First-principles data

crystal  space group  case  lab value  method  remark  result
sodium tantalum oxide  Cmmm  -  NaTaO3 (Pnma): volume 11.74 Å³/atom (diffraction)  AM05  -  cell volume per atom 13 Å³ per atom
C6H12N4O8Ge  P-1  -  -  HSE06+D3(BJ)  doubtful: the cell isn't fully relaxed  bulk modulus 9 GPa
CaNiGe2  Cmcm  -  -  DFT-HSE06  -  ΔHf -0.5 eV atom⁻¹
GaBiCl₆  R3̄  -  -  DFT-HSE06  -  calculated bandgap 3.5 eV
NbSn₂TiSe₈  P3m1  ε_biax = -1% in the (0001) plane  -  OFR2  -  calculated bandgap 0.0 eV
RhBa₃C₃N₃  P6₃/m  -  -  DFT-PBEsol  -  me* 0.72 m₀
Co₂BaSi  Pmmn  -  -  DFT-PBEsol  -  DOS within ~0.2 eV of EF 1.151 states/eV per atom; spin polarization P close to the Fermi level -66.81 %; maximum spin magnetic moment on a single atom 0.907 μ_B
Li₄NCl  R3̄m  (101̄0) plane strained biaxially by +3%, remaining dimensions unchanged  -  DFT-PBEsol  -  elastic strain energy 5.553 meV/atom; average in-plane normal stress (+ tensile, − compressive) 2.682 GPa
C₁₆H₁₀HgN₄O₂  P1̄  under 4.5 GPa  -  rVV10  -  reciprocal of the direction-averaged inverse hole effective mass 1.197 m₀
Ba2SrCaP2O  Cmcm  -  -  DFT-r2SCAN  -  cell volume per atom 27 Å³ per atom
Sn₄PdNiOs₂Ta₄  I4̄  -  -  DFT-PBEsol  -  elastic constant C13 131.9 GPa; elastic constant C33 270.3 GPa; elastic constant C44 79.88 GPa; Poisson's ratio from the Hill-averaged bulk and shear moduli 0.315; aggregate compressional wave velocity VP 4.693 km s⁻¹; transverse acoustic velocity vT in polycrystalline form 2.441 km s⁻¹
Cr6FePt5  Immm  -  -  DFT-PBEsol  doubtful  crystallographic density Dx 14.61 g/cm3; mean NN distance 2.572 Å; lattice constant a 3.677 Å; lattice parameter b 7.527 Å; lattice parameter c 11.03 Å; average nearest-neighbor distance at the 8-coordinate Pt site 2.608 Å